Calculated properties

DFT (PBEsol) predicts that rhombohedral AlN₂Y (R3̄m) (at 12 GPa) has a lattice constant a of 3.136 Å, a lattice constant c of 15.07 Å, a density of 5.588 g/cm³ and a mean distance to the nearest neighbour of 2.159 Å.
vdW-DF2 gives rhombohedral Ge₂HfSn (R3m) a formation energy of 0.1 eV per atom.
EAM (force field) predicts that orthorhombic Mo₄Ta₃Ti (Cmm2) (+0.5% biaxial strain in the (010) plane) has an energy relative to the unstrained cell of 0.889 meV/atom and a mean in-plane stress, positive in tension of 1.694 GPa.
revTPSS gives PbSb2O6-type calcium metaantimonate (P3̄1m) a volume of 14 Å³ per atom. Experiment gives it a volume of 13.27 Å³/atom (294 K, diffraction).
DFT (PBEsol) predicts that TiSi2C2Sn (P3m1) has a density of states within about 0.4 eV of the Fermi level of 0.509 states/eV per atom.
PBE+D3(BJ) predicts that InGaAl2Se6 (P-3m1) (-1.5% biaxial strain in the (10-10) plane) has a volume of 23 Å³ per atom.
DFT (PBE) gives NaTl-type lithium aluminide (+3% uniaxial strain along [001]) a lowest optical phonon at the zone centre (negative if imaginary) of 251.5 cm⁻¹.
PBE+D3(BJ) predicts that hexagonal MoS₄Sn (P6̄m2) (+4.5% uniaxial strain along [0001]) has an energy relative to the unstrained cell of 4.346 meV/atom and a uniaxial stress, positive in tension of 1.544 GPa.